Simulation summary

formula  space group  system  theory  remark  ionisation energy [eV]  experimental value
Sn2InSbTe5  #4  two-dimensional structure, 2L  rVV10  -  4.59  -
Bi5SbS3Te6  -  two-dimensional structure  r²SCAN  doubtful  5.42  -
ZrSe2  #186  two-dimensional structure, 3L  TASK  doubtful  6.07  ZrSe2 (P-3m1): ionisation energy = 6.12 eV (single crystal, (001) face, photoemission)
Pb5Se4Te  I4/mmm  (100) surface, 8.7 Å film  r²SCAN  -  4.73  -
RuAsSe(1 0 0) surface  #4  11.2-Å-thick slab  DFT-LDA  -  5.34  -
TlHF2  I4/mcm  (100) surface, 8.8 Å film  DFT-LDA  -  7.35  -
AmOCl(1 0 0) surface  #129  9.9-Å-thick slab  HSEsol  -  5.31  -
TeO2(0 1 0) surface  #43  7.9-Å-thick slab  HSEsol+SOC  -  7.16  -
Mo2Se3Te  #6  two-dimensional structure, 1-layer slab  HSEsol  doubtful: this k-mesh is coarse for a metal  5.53  -
Ba2SeTe(11-20) surface  #166  9.5-Å-thick slab  PBEsol+D3  -  3.76  -
MoSeTe  Imm2  sheet, 2 layers  DFT-LDA  -  5.20  -
GeBiSbTe4  #12  two-dimensional structure, 2L  HSE06@PBE  -  4.87  -